Computed values

Zn$_3$PtSr$_3$ (#12); r2SCAN, for the best-conducting or the mean polarisation (remark: above a zero of ε1 at 6.86 eV that is too damped to count); first plasmon energy E$_p$ (best-conducting or mean polarisation): 10.65 eV
Mg3TeO6 (R-3); r2SCAN, of the electrons alone, at long wavelengths; birefringence magnitude: 0.014; refractive index n: 1.763
Sc$_2$CdS$_4$ thiospinel, substitutional In impurity at the Cd site (In$_\text{Cd}$); a hydrogen-like model (on r2SCAN's band mass) (remark: a hydrogen-like estimate); donor depth below E$_c$: 0.02 eV; ionisation energy of the defect's deepest level with respect to the closer band edge: 0.02 eV
GaCdAgTe$_3$ (#9); r²SCAN; ε$_∞$ (r2SCAN): 9.24
alpha-BeO, (10$\bar{1}$0) surface plane; r2SCAN+rVV10; E$_{vac}$ − E$_{VBM}$: 7.37 eV
InAlSeS2 (P61); r2SCAN+rVV10; volume: 24.2 Å3/atom
chalcopyrite InAgS$_2$; r²SCAN; κ$_{lat}$ along the a axis at room temperature from the phonon Boltzmann equation in r2SCAN: 0.95 W m⁻¹ K⁻¹; BTE-calculated b-direction phonon thermal conductivity κ$_{ph}$ at room temperature in r2SCAN: 0.95 W m⁻¹ K⁻¹; lattice thermal conductivity κ$_L$ in the c direction at room temperature from the phonon BTE with the r2SCAN functional: 0.99 W m⁻¹ K⁻¹; phonon mean-free-path at a normalised accumulated thermal conductivity of 0.5 at room temperature (Peierls–Boltzmann equation, r²SCAN): 17.9 nm; Tr(κ$_L$)/3 of the isotopically pure material at room temperature (BTE, r2SCAN functional): 0.96 W m⁻¹ K⁻¹; four-phonon scattering rate of heat-carrying phonons normalized to their total rate at room temperature (Boltzmann equation, r2SCAN functional): 37.2 %
CrGaO$_3$ (#15); r2SCAN+U; modulus of rigidity (G): 60 GPa; Young's modulus E: 161 GPa
Sc3GeS2 (Immm), wavelength: 633, thickness: 10; PBEsol; CIELAB a* − b*: -3.2
Th$_2$Cs$_2$S$_5$ (#64); r2SCAN+rVV10 with the gap of HSE06, with independent particles; film extinction coefficient at 193 nm: 1.34; 193 nm refractive index (RI) of the film: 2.27
W$_3$Ta$_4$Ti (#47); Ziman's formula (on r2SCAN's electron-phonon coupling, with PBEsol's spin-orbit correction); d ln ρ$_e$-ph/dT at room temperature (r2SCAN, SOC-corrected where applicable): 0.361 % per K
SnZnNa$_2$S$_4$ (#82), temperature: 300; HSE06; lattice thermal conductivity along the most conductive direction at room temperature from the Boltzmann transport equation with HSE06: 2.30 W m⁻¹ K⁻¹; isotropic average of κ$_l$ at room temperature in the absence of isotopic disorder (HSE06 Boltzmann transport calculation): 2.21 W m⁻¹ K⁻¹; 4-phonon scattering normalised by total scattering for heat-transporting modes at room temperature (phonon Boltzmann equation, HSE06 hybrid DFT): 14.9 %; HSE06 BTE mean free path Λ$_{50}$ at 50% thermal conductivity accumulation at room temperature: 25.9 nm; κ$_L$ along a at room temperature (HSE06, BTE): 2.30 W m⁻¹ K⁻¹; bb component of the lattice thermal conductivity tensor at room temperature (BTE with HSE06 force constants): 2.30 W m⁻¹ K⁻¹
ZrSe$_3$ (#11); rev-vdW-DF2; formation energy from the elements: -1.09 eV atom⁻¹
GaAlP2 (P-4m2); ensemble Monte Carlo (on r2SCAN's valleys corrected by HSE06); electron drift velocity at 100 kV/cm: 1.27 10⁷ cm/s
V$_2$MgO$_6$ (#15); r2SCAN+U, harmonic; r2SCAN+U frequency of the lowest zone-center optical mode (imaginary reported as negative): 75 cm^-1; r2SCAN+U wavenumber of the highest optical mode at Γ excluding the non-analytical term: 993 cm^-1; minimum phonon frequency over cell-doubling q-points calculated with r2SCAN+U (negative values indicate imaginary modes): 31 cm^-1; frequency of the most unstable phonon mode from r²SCAN+U (negative, or 0 if all modes are stable): 0 cm^-1; maximum phonon frequency ω$_{max}$ calculated with r²SCAN+U: 1054 cm^-1; ⟨ω$_{ph}$⟩ (r2SCAN+U): 415 cm^-1 [measured: V2MgO6 (C2/m): highest zone-centre phonon 925 cm⁻¹ (powder, Raman)]
BeY$_2$O$_4$ (#62); r²SCAN; volume: 13.0 Å3/atom [measured: volume 12.98 Å³/atom (diffraction)]